- chromium hexafluoride [R-3, rhombohedral], +1.5% biaxial strain in the (11-20) plane, other dimensions held: LDA theoretical band gap 1.90 eV
- intermetallic MoPt3 [Pm-3m, cubic], -0.75% biaxial strain in the (001) plane: HSE06 net moment 0.56 μB/atom
- lithium superoxide [Pnnm, orthorhombic]: HSEsol volume 8.1 Å³/atom; vs experimental value: volume = 9.61 Å³/atom (diffraction)
- Ti4Pb2O9F2 [C2/m, monoclinic], -1% biaxial strain in the (010) plane: GLLB-SC hole mass (harmonic mean over directions) 1.872 m_e